Calculated properties

IrGaS (space group Pmn21) / AM05 / electron effective mass: 0.54 m_e
monoclinic Mg1 Pb2 Se4 Sn1 (space group C2/m, monoclinic), at 1 GPa / DFT-r2SCAN (remark: without LO-TO splitting) / highest zone-center phonon: 199 cm-1
trigonal Ge6 S1 Se1 Te4 (space group P3m1, trigonal), -2% biaxial strain in the (0001) plane / LC-ωPBE / theoretical smallest direct gap: 3.783 eV
rhombohedral Ag3 Ni2 (space group R-3m, rhombohedral) / MACE-MPA-0 (machine-learned potential) / lowest optical phonon at the zone centre (negative if imaginary): 46.09 cm⁻¹
trigonal Ag2 La1 Li1 P2 (space group P-3m1, trigonal) / vdW-DF2 / theoretical smallest direct gap: 1.139 eV
orthorhombic As2 Ba1 Be1 Sr1 (space group Cmc21, orthorhombic) / DFT-PBEsol / volume: 27.8 Å³/atom
orthorhombic Au4 Ba1 Ca1 Si4 (space group Cmmm, orthorhombic) / HSEsol / volume: 19.5 Å³/atom
tetragonal Fe2 Si2 Y1 (space group I4/mmm, tetragonal) / WC / density of states within about 0.2 eV of the Fermi level: 0.944 states/eV per atom
KO3Cl phase II / DFT-r2SCAN / lowest optical phonon at the zone centre (negative if imaginary): 104.4 cm⁻¹
Sr2Au3Si (space group R-3m) / DFT-HSE06 / formation energy: -0.47 eV/atom
monoclinic Ga1 I4 In2 Na1 (space group P2/m, monoclinic), +1.5% uniaxial strain along [001] / DFT-PBEsol / volume: 36.4 Å³/atom
rhombohedral C2 O6 Sr1 Zn1 (space group R-3, rhombohedral) / DFT-HSE06 / theoretical band gap: 6.01 eV
Ni2In-type MnCoGe, +2.4% biaxial strain in the (10-10) plane / DFT-r2SCAN / lowest optical phonon at the zone centre (negative if imaginary): -114.3 cm⁻¹
monoclinic As1 Nb2 P3 Ta2 (space group Cm, monoclinic) / SOGGA / formation energy: -0.99 eV/atom
cubic Ga1 O1 Sc3 (space group Pm-3m, cubic) / DFT-PBEsol / lowest optical phonon at the zone centre (negative if imaginary): 148.5 cm⁻¹ / electron-phonon coupling constant λ: 0.310 / electrons' mean free path at 300 K: 5.620 nm
rhombohedral Cl6 Cs1 Pb2 Tl1 (space group R3, rhombohedral) / DFT-HSE06 / theoretical smallest direct gap: 3.534 eV
tetragonal ordered Sn0.25Si0.75 (space group P-4m2, tetragonal), at 2 GPa / DFT-PBEsol / volume: 22.6 Å³/atom
orthorhombic Ag1 Cu3 Ni1 (space group Imm2, orthorhombic), -3% biaxial strain in the (001) plane / MS1 / density of states within about 0.2 eV of the Fermi level: 0.477 states/eV per atom
stannite Cu2ZnSnSe4, -1.6% uniaxial strain along [110] / DFT-r2SCAN (remark: without LO-TO splitting) / highest zone-center phonon: 230 cm-1 [experiment: unstrained Cu2ZnSnSe4 (I-4): highest zone-centre phonon 236 cm⁻¹ (powder, Raman)]
tetragonal Pd8 Re1 (space group I4/mmm, tetragonal) / vdW-DF2 / theoretical band gap: 0.00 eV
MgSc2O (space group R-3m) / MACE-MPA-0 (machine-learned potential) / lowest optical phonon at the zone centre (negative if imaginary): 136.1 cm⁻¹
orthorhombic ordered ScSb0.2P0.8 (space group Immm, orthorhombic), on the lattice of Y5SbP4 / AM05 / density of states within about 0.2 eV of the Fermi level: 0.169 states/eV per atom
Al3InGa2As2P4 (space group C2) / PET-OMAD-S (machine-learned potential) / formation energy: -0.40 eV/atom
tetragonal Si1 Te4 Tl2 Zn1 (space group I-42m, tetragonal) / BEEF-vdW / formation energy: -0.30 eV/atom
rhombohedral Lu3 O12 W1 Y3 (space group R3, rhombohedral) / r2SCAN+D3(BJ) / highest zone-centre vibration of the computed cell: 807.9 cm⁻¹ / energy of mixing from Y6WO12 and Lu6WO12 in the R-3 structure: 1.879 meV/atom
Hf2Ti2O (space group P-3m1) / DFT-PBEsol / density of states within about 0.2 eV of the Fermi level: 0.841 states/eV per atom / shear modulus (Hill average): 58.35 GPa / Young's modulus (Hill average): 153.8 GPa / elastic constant C11: 205.3 GPa / elastic constant C12: 116.3 GPa / elastic constant C13: 97.33 GPa
trigonal Al6 As1 P3 Sb2 (space group P3m1, trigonal) / revTPSS / formation energy: -0.33 eV/atom
ZrCu2Sn2 (space group I4/mmm) / DFT-PBEsol / elastic constant C33: 137.5 GPa / elastic constant C44: 6.77 GPa / Poisson's ratio (Hill average): 0.443
RaSnCl6 (space group R-3) / DFT-PBEsol / formation energy: -1.60 eV/atom
Y2Se3 (space group C2/m) / PET-OMAD-S (machine-learned potential) (remark: without LO-TO splitting) / highest zone-center phonon: 222 cm-1
tetragonal Au2 In1 Y3 (space group P4/mmm, tetragonal), -1% biaxial strain in the (100) plane / DFT-PBEsol / density of states within about 0.2 eV of the Fermi level: 0.671 states/eV per atom / energy relative to the unstrained cell: 1.290 meV/atom / mean in-plane stress, positive in tension: -0.952 GPa
tetragonal Pt1 S1 (space group P42/mmc, tetragonal), -1.5% biaxial strain in the (100) plane / DFT-PBEsol (remark: without LO-TO splitting) / highest zone-center phonon: 496 cm-1